First-principles data

compound  symmetry  case  theory  result  observed
BaMnAl6  P4/mmm, No. 123  -  PBEsol  cell volume per atom 20 Å³ per atom  -
Ta7In  Cmmm, No. 65  at p = 6 GPa  LAK  electronic DOS in a window of about ±0.2 eV centered on the Fermi energy 0.726 states/eV per atom  -
BaPd2S4  P21/m, No. 11  +0.8% (001) biaxial strain  r²SCAN  cell volume per atom 23 Å³ per atom  -
iron(III) bromide  R-3, No. 148  at p = 0.5 GPa  mBEEF  largest on-site spin moment 3.901 μB  FeBr3 (R-3) at ambient pressure: ordered moment = 4.9 μB (single crystal, for Fe, 4.8 K, single-crystal neutron diffraction)